Ba4BiAs (Cmcm); MACE-MPA-0 (machine-learned potential); V/N: 42.2 Å^3/atom
cubic Nb3Sn; SCAN; V/N: 18.5 Å^3/atom; vs measured: volume 18.49 Å³/atom (diffraction)
HfSnO4 (P-421m); MACE-MPA-0 (machine-learned potential); V/N: 12.6 Å^3/atom
monoclinic CGe2Si2Sn (Cm); DFT-r2SCAN; V/N: 19.2 Å^3/atom
CdBrCl (Cm); PET-MAD-S 1.6+D3(BJ) (machine-learned potential); V/N: 26.9 Å^3/atom
rhombohedral AsIn2P (R3m); PET-OMat-S+D3(BJ) (machine-learned potential); V/N: 27.0 Å^3/atom
trigonal Cd3Mg3S4Se2 (P3m1); SevenNet-0 (machine-learned potential); V/N: 26.0 Å^3/atom
hexagonal BiIn2 (P63/mmc); DFT-PBE (remark: doubtful: the k-mesh, or the interpolation on it, may be too coarse); V/N: 29.8 Å^3/atom